First-principles data

| Compound | Symmetry | System | Method | Remark | Result | expt. |
|---|---|---|---|---|---|---|
| Hf$_{5}$NbN$_{6}$ | C2/m, monoclinic | - | r²SCAN | - | lowest of the three principal plasma energies 5.44 eV; intermediate principal plasma energy normalized to the largest 0.85; solar absorptance α$_{s}$ (flat surface) 20 %; visible light transmittance of a film 200 nm thick 0.00 %; Q$_{LSP}$ (−ε′/ε″) at 555 nm 2.28; reflectivity at 555 nm 82 % | - |
| CoPtF6 | R-3 | - | r²SCAN | - | max. atomic moment 2.61 Bohr magnetons; μ$_{0M}$ 0.36 T; energy advantage of parallel spin alignment over the best alternative arrangement 2 meV per magnetic atom | - |
| Co$_{2}$FeSn | Pmn2$_{1}$, orthorhombic | - | r²SCAN | - | net magnetic moment μ 0.0 μ_B/atom | Co2FeSn (Fm-3m): saturation moment per atom = 1.295 μB (film, 5 K, magnetometry) |
| Tm$_{6}$RuZn$_{5}$ | Cmmm, orthorhombic | - | linear response in r2SCAN | - | electron-phonon coupling constant λ 0.40 | - |
| MgZr$_{5}$N$_{6}$ | P$\bar{3}$m1, trigonal | - | r2SCAN+rVV10 | - | volume 12 Å3/atom | - |
| BaY2Si2O7F2 | P-1 | - | r²SCAN | - | theoretical density 4.63 g/cm3; energy above the convex hull of competing phases -7 meV atom⁻¹; cohesive energy 6.61 eV/atom | - |
| Fe$_{8}$Co$_{2}$Ga | C2/m, monoclinic | - | r²SCAN | - | bulk modulus 174 GPa | - |
| B-type Y$_{2}$O$_{3}$ | - | - | r²SCAN | - | net magnetic moment μ 0.0 μ_B/atom | - |
| RhAuBi$_{4}$ | C2/m, monoclinic | - | r2SCAN+rVV10, with independent particles | - | extinction coefficient k of the film at 248 nm 2.58; refractive index n of the film at 248 nm 1.23 | - |
| AgBi3 | R-3m | (11-23) surface | r2SCAN+rVV10 | perhaps lowered by a distortion | γ$_{surf}$ 0.6 J/m2 | - |
| zinc-blende BeSe | F$\bar{4}$3m, cubic | - | Boltzmann equation in r2SCAN | - | highest-to-lowest directional ratio of lattice thermal conductivity κ$_{l}$ at 300 K obtained by solving the BTE with r2SCAN force constants 1.00; minimum principal component of κ$_{ph}$(300 K) from the BTE at the r²SCAN level 100.24 W m⁻¹ K⁻¹; mode-averaged phonon linewidth normalized by frequency at 300 K with the r2SCAN meta-GGA 0.2 %; κ$_{l}$,avg (300 K, phonon BTE, r2SCAN) 100.24 W m⁻¹ K⁻¹ | - |
| Zr$_{4}$CuP | P4/mcc, tetragonal | - | r²SCAN | - | spin polarization of the current (negative for minority spin) 0.00 %; smallest unscreened plasma frequency for any polarisation direction 2.55 eV; maximum directional plasma frequency ω$_{p}$,max 3.74 eV; resistivity–mean free path product 18.0 10⁻¹⁶ Ω m²; resistivity times electron mean free path along the axis where the product is smallest 13.1 10⁻¹⁶ Ω m²; highest ρλ among the transport axes 22.1 10⁻¹⁶ Ω m² | - |